crystal  space group  system  method  result  experiment
RbCuC2 (rubidium copper carbide)  P4_2/mmc  -  DFT (LDA)  volume 22.9 Å³/atom  volume = 25.13 Å³/atom (diffraction)
HoOH  F-43m  -  MACE-MPA-0 (machine-learned potential)  shear modulus (Hill average) 71.94 GPa; Young's modulus (Hill average) 184.1 GPa; elastic constant C11 235.1 GPa; elastic constant C12 90.97 GPa; elastic constant C44 71.86 GPa; Poisson's ratio (Hill average) 0.279  -
intermetallic BaMg2AuZn  I4mm  -  DFT (LDA)  theoretical band gap 0.00 eV  -
Zn2TeSe  I-42d  -  revM06  theoretical band gap 3.62 eV  ZnSe0.5Te0.5 (alloy, F-43m): band gap = 2.12 eV
intermetallic Au3CuIn  P3m1  -  PET-OMat-S (machine-learned potential)  formation energy -0.03 eV/atom  -
ordered GaP0.5Sb0.25As0.25  Cm  1/1 superlattice  HSE06@PBE  theoretical band gap 0.77 eV  -
Co6NiPt  P4/mmm  1 + 1 superlattice  EAM (force field)  volume 11.6 Å³/atom  -
intermetallic PdNi3  P6_3/mmc  -  DFT (r2SCAN)  formation energy 0.07 eV/atom  -